Simulation summary

formula  space group  system  functional  calculated Eg [eV]  measured
Al4Cu2Ag  Cmmm  -  DFT-HSE06  0.00  -
NaIBr6  P-1  -  DFT-HSE06  2.28  -
MgZn2O3  P-3m1  -0.8% biaxial strain in the (0001) plane  DD-r2SCANH  4.27  MgZn2O3 (alloy, P63mc): band gap = 3.99 eV (film, optical transmission)
NiPt4RuSi4  Amm2  on the lattice of RuPt4NiGe4  BEEF-vdW  0.00  -
SnV2WS8  P2/m  -  HISS  0.00  -
AlWMo2  P4/mmm  -  PBEsol+DMFT  0.00  -
VS  Pnma  -  WC  0.00  -
Cu4Ni5Co  P4/mmm  -2.4% uniaxial strain along [100]  vdW-DF-C09  0.00  -
Ni2Ce3B2N3  I4/mmm  -1% biaxial strain in the (001) plane  HISS  0.00  -
ordered Hf0.5Ti0.5Sn2Al3  I-42m  on the lattice of HfTiGa4Al6  DFT-PBEsol  0.00  -
SnSe  I4/mmm  -  DFT-HSE06  0.00  SnSe (Pnma): band gap = 0.9 eV (indirect)
CuGdF6  R-3m  on the lattice of LaCuF6  r2SCAN0  4.36  -
BiSnSbTe4  P21/m  -  r2SCANh  0.88  -
AuVF6  R-3  +2% uniaxial strain along [0001]  DFT-HSE06  1.94  -
Ca2HfTiO6  I4/m  at 6 GPa  LDA+U  3.37  -
Ti4Mg2CN  P-3m1  -2% uniaxial strain along [0001]  DFT-HSE06  0.00  -